{"compound": "YAgS2 (yttrium silver sulfide)", "space_group": "P-3m1, No. 164", "method": "G0W0 with spin-orbit coupling", "computed band gap [eV]": 2.5}
{"compound": "nickel metasilicate", "space_group": "C2/c, No. 15", "method": "Boltzmann equation in the hybrid HSE06", "remark": "without scattering by spins", "ratio of the best direction's lattice thermal conductivity to the worst's at 300 K by the Boltzmann equation in HSE06": 2.41, "lattice thermal conductivity in HSE06 at 300 K in the worst direction [W/(m K)]": 3.30, "mean lattice thermal conductivity at 300 K by the Boltzmann equation in HSE06 [W/(m K)]": 5.08}
{"compound": "zirconia", "space_group": "Pbcn, No. 60", "method": "DFT (r2SCAN)", "volume [Å³/atom]": 12, "measured": "ZrO2 (P21/c): volume = 11.73 Å³/atom (298 K, diffraction)"}
{"compound": "Mg17HgSi9 (magnesium mercury silicide)", "space_group": "R3, No. 146", "method": "DFT (r2SCAN)", "bulk modulus [GPa]": 58}
{"compound": "As2SeSi2SnZn2 (114) surface", "space_group": "P-4m2, No. 115", "method": "DFT (r2SCAN)", "surface energy [J/m2]": 0.7}
{"compound": "BGa2N8P3 (4-3-11) surface", "space_group": "R3, No. 146", "method": "DFT (r2SCAN)", "remark": "may be polar", "surface energy [J/m2]": 2.1}
{"compound": "BaLa3LuO13Si3 (101) surface", "space_group": "P2_1, No. 4", "method": "DFT (r2SCAN)", "surface energy [J/m2]": 1.1}
{"compound": "MgHg2ZnTe4 (magnesium mercury zinc telluride)", "space_group": "I-42m, No. 121", "system": "temperature: 300", "method": "DFT-PBEsol", "lattice thermal conductivity in its best direction at 300 K by the Boltzmann equation in PBEsol [W/(m K)]": 1.59, "mean lattice thermal conductivity with one isotope of each element at 300 K by the Boltzmann equation in PBEsol [W/(m K)]": 1.44, "share of the heat-carrying phonons' scattering that is by four-phonon collisions at 300 K by the Boltzmann equation in PBEsol [%]": 29.2, "free path beyond which half of the heat is carried at 300 K by the Boltzmann equation in PBEsol [nm]": 42.3, "lattice thermal conductivity along a at 300 K by the Boltzmann equation in PBEsol [W/(m K)]": 1.59, "lattice thermal conductivity along b at 300 K by the Boltzmann equation in PBEsol [W/(m K)]": 1.59}
{"compound": "cesium aluminate", "space_group": "C2/c, No. 15", "method": "DFT (r2SCAN)", "formation energy [eV/atom]": -2.6}
{"compound": "LiGaAs4", "space_group": "P41", "method": "r2SCANh", "remark": "without LO-TO splitting", "highest zone-center phonon [cm-1]": 461}
{"compound": "intermetallic Ho2Al (100) surface", "space_group": "Pnma, No. 62", "method": "DFT (r2SCAN)", "surface energy [J/m2]": 1.3}
{"compound": "MnPtO3", "space_group": "R-3", "method": "r2SCAN+U", "volume [Å³/atom]": 11}
{"compound": "BaPb3O", "space_group": "P4/nmm", "method": "DFT (r2SCAN)", "computed band gap [eV]": 0.0}
{"compound": "silicon telluride", "space_group": "C2/c, No. 15", "method": "hybrid DFT (HSE06)", "volume [Å³/atom]": 37}
{"compound": "intermetallic Sc3Pt8In19", "space_group": "P6_3/mmc, No. 194", "method": "DFT (r2SCAN)", "magnetic moment [μB/atom]": 0.0}
{"compound": "ScAl18N17 (scandium aluminum nitride)", "space_group": "P3m1, No. 156", "method": "r2SCAN, for the best-conducting or the mean polarisation", "energy of the lowest plasmon for the best-conducting or the mean polarisation [eV]": 1.82}